Computed values

[DFT (r2SCAN)] Cu2GeO4 (No. 121): largest atomic moment = 0.67 μB, magnetisation = 0.00 T, lead of parallel spins over the best other order = -10 meV per magnetic atom [experiment: Cu2GeO4 (I41/amd): ordered moment = 0.89 μB (for Cu, roughly, at 2 K, by neutron diffraction, on a powder)]
[DFT (r2SCAN)] Gd2Ni2Al (Immm) (remark: the magnetic order is undecided): largest atomic moment = 7.19 μB, size of the spin polarisation at Fermi level = 17 %